First-principles data

When Fe5Sn (P-3m1, #164) is calculated with MS-PBEl, the density of states N(E) averaged over approximately EF ± 0.2 eV is 0.611 states/eV per atom, the electron spin polarization in an energy window around EF is -35.74 % and the highest spin moment of any atom is 2.642 μ_B.
When Sc2SeTe2 (R3m, #160) is calculated with BEEF-vdW, the orientationally averaged effective hole mass (harmonic average) is 0.286 m0.
When La4SiGeBr4 (P2/m) (+3.6% shear strain between [100] and [010]) is calculated with r²SCAN+D3(BJ) (remark: doubtful), the electron effective mass m* is 0.36 m0.
We ran PET-OMat-S (machine-learned potential) on YSc2Pd3 (P4/mmm, #123) and found that its bulk modulus is 101 GPa.
When Fe4Co2PdNi (Amm2, #38) is calculated with PBEsol, the average volume per atom is 12 Å³/atom.
When SrHfS3 (I4/mcm, #140) is calculated with PBEsol (remark: without LO-TO splitting), the highest-frequency Γ mode without LO–TO splitting is 442 cm-1.
We ran MACE-MPA-0 (machine-learned potential) on LaRuN2 (P3121, #152) and found that its E_form is -0.6 eV/atom.
When Ge4RuCo4Ni (P4/mmm, #123) is calculated with PBEsol, the average volume per atom is 12 Å³/atom.
We ran HSE06 on a sheet of Ga2TeSe and found that its calculated minimum direct band gap is 2.075 eV and its mean in-plane stiffness (2D Young's modulus) is 69.96 N/m.
We ran SevenNet-0 (machine-learned potential) on K2NbVS4 (P-6m2, #187) and found that its Hill-averaged shear modulus GH is 33.39 GPa, its E_VRH is 83.82 GPa, its C11 is 97.32 GPa, its C12 is 40.18 GPa, its C13 is 24.83 GPa and its C33 is 141.7 GPa.
When Mn3PtPdNi7 (Pmmm, #47) is calculated with PBEsol, the unit cell dimension a is 3.644 angstrom, the b-axis lattice constant is 3.662 angstrom, the lattice parameter c is 10.49 angstrom, the mass per unit volume is 10.41 g/cc, the nearest-neighbor distance averaged over all atoms is 2.489 angstrom and the smallest first-neighbour distance of palladium is 2.583 angstrom.
We ran PBEsol on MnFe2Pt2Pd5 (P4mm, #99) and found that its mass per unit volume is 12.82 g/cc, its nearest-neighbor distance averaged over all atoms is 2.648 angstrom, its unit cell dimension a is 2.740 angstrom, its lattice parameter c is 18.78 angstrom and its Pd-site bond length averaged over the 12 nearest neighbours is 2.713 angstrom.
We ran LDA on RhPdIn2 (P4/mmm, #123) (P4/mmm (form 1) before relaxation) and found that its calculated VBM–CBM gap is 0.0 eV.
We ran r2SCAN on Pd2CuSn (P4/mmm) (remark: without LO-TO splitting) and found that its highest-frequency Γ mode without LO–TO splitting is 200 cm-1.
When Ba2PbZr3O9 (C2, #5) is calculated with ωB97X, the calculated minimum direct band gap is 10.29 eV.
We ran HSE06 on double perovskite LiLa2TaO6 (pressure: 3 GPa) and found that its average volume per atom is 13 Å³/atom.
When wurtzite GaAs (P63mc) is calculated with r2SCAN, the average volume per atom is 23 Å³/atom. When GaAs (F-43m) is measured, the volume is 22.59 Å³/atom (diffraction).
When Sn4HgSeTe4 (I4mm, #107) is calculated with HSE06, the density of states N(E) averaged over approximately EF ± 0.2 eV is 0.212 states/eV per atom.
When RbLi3S2 (C2/m, #12) is calculated with r2SCAN, the calculated minimum direct band gap is 3.812 eV.
When LaCu2Ga2 (P4/nmm, #129) is calculated with PET-OMat-S (machine-learned potential) (remark: without LO-TO splitting), the highest-frequency Γ mode without LO–TO splitting is 208 cm-1.
When CaAuF5 (P-1, #2) is calculated with rVV10 (remark: doubtful), the orientationally averaged effective hole mass (harmonic average) is 4.552 m0.
We ran HSE06 on Hg2ZnSSe2 (Cmc21) and found that its calculated VBM–CBM gap is 0.8 eV.
We ran r2SCAN on Ni2GeSi (P4/nmm, #129) (biaxial ε∥ = -3%, (001) plane) (remark: doubtful) and found that its density of states N(E) averaged over approximately EF ± 0.2 eV is 0.279 states/eV per atom and its E(ε) − E(0) is 20.14 meV per atom.
We ran optB88-vdW on NaBrF6 (R-3m, #166) and found that its E_form is -1.6 eV/atom.
We ran rev-vdW-DF2 on SnGe8C7 (P3m1, #156) and found that its density of states N(E) averaged over approximately EF ± 0.4 eV is 0.212 states/eV per atom.
When SiP2O6F2 (P-3, #147) (biaxial ε∥ = -1.5%, (0001) plane) is calculated with HSE06+BSE, the EB of the lowest-lying direct exciton is 1.392 eV and the index of refraction at 589 nm (excitons included) is 1.608.
When hexagonal WO3 (P6/mmm, #191) (+1.12% shear deformation between [1-100] and [0001]) is calculated with PBEsol, the E(ε) − E(0) is 0.355 meV per atom and the shear stress σs is 0.667 GPa.
We ran LDA on AgC4N3 (Ima2, #46) (pressure: 2 GPa) and found that its calculated VBM–CBM gap is 3.2 eV.
When Ba6Pd5O15 (R32) is calculated with PBEsol+DMFT, the highest long-lived on-site d-electron moment in the paramagnetic (PM) phase is 1.663 μ_B and the largest instantaneous d-shell moment m_inst is 1.748 μ_B.
When AsS (C2/c, #15) (pressure: 6 GPa) is calculated with LDA, the calculated minimum direct band gap is 1.099 eV.
When C40H60N2O6 (P-1, #2) (pressure: 2 GPa) is calculated with r²SCAN+D3(BJ) (remark: doubtful: the cell isn't fully relaxed), the min. optical phonon freq. at Γ (imag. as negative) is 56.76 cm-1.
We ran PBEsol on Mn3Co4Ge (Fmmm) (remark: doubtful: it relaxed to a cell whose proportions differ from the given one's by over 8%) and found that its net magnetic moment μ is 1.6 μ_B/atom.